LDA run on NiPt2Hf [No. 123] finished: mean atomic volume = 14 A^3/atom
PBEsol run on RhAsTe [No. 31] finished: mean atomic volume = 20 A^3/atom
LDA run on hexagonal lanthanum sesquioxide [No. 164] finished: mean atomic volume = 16 A^3/atom [experiment: La2O3 (Ia-3): volume = 18.62 Å³/atom (diffraction)]
r2SCAN run on CuK2Cl [No. 63] finished: mean atomic volume = 32 A^3/atom